Calculations on CsCu2Br3 (Cmcm) with G0W0 from HSE06 yield a least direct gap by G0W0 from HSE06 of 3.54 eV and an excess of the least direct gap over the band gap by G0W0 from HSE06 of 0.00 eV. Experimentally, it has an optical gap of 3.89 eV (powder, photoluminescence excitation peak at room temperature).
Calculations on K2Ta3Cl9 (C2/m) with G0W0 from HSE06 yield a least direct gap by G0W0 from HSE06 of 3.06 eV and an excess of the least direct gap over the band gap by G0W0 from HSE06 of 0.02 eV.
With G0W0 from HSE06, we obtain for Al2GeSe (I-42d) a least direct gap by G0W0 from HSE06 of 2.42 eV and an excess of the least direct gap over the band gap by G0W0 from HSE06 of 0.19 eV.
With G0W0 from HSE06, we obtain for Mg2SeS (P-4m2) a least direct gap by G0W0 from HSE06 of 5.05 eV and an excess of the least direct gap over the band gap by G0W0 from HSE06 of 0.00 eV.
Calculations on Ag2Ga2Se3S (C2) (start: HSE06) with G0W0 from HSE06 yield a least direct gap by G0W0 from HSE06 of 1.99 eV and an excess of the least direct gap over the band gap by G0W0 from HSE06 of 0.00 eV.
With G0W0 from HSE06, we obtain for α-stannous tungstate a least direct gap by G0W0 from HSE06 of 2.80 eV and an excess of the least direct gap over the band gap by G0W0 from HSE06 of 0.03 eV. In experiments on SnWO4 (β, P213), the optical gap is 2.91 eV (powder, microcubes).
With G0W0 from HSE06, we obtain for Rb2AgVSe4 (Fddd) a least direct gap by G0W0 from HSE06 of 2.64 eV and an excess of the least direct gap over the band gap by G0W0 from HSE06 of 0.19 eV.
With G0W0 from HSE06, we obtain for GaAlSb2 (R3m) a least direct gap by G0W0 from HSE06 of 1.25 eV and an excess of the least direct gap over the band gap by G0W0 from HSE06 of 0.00 eV.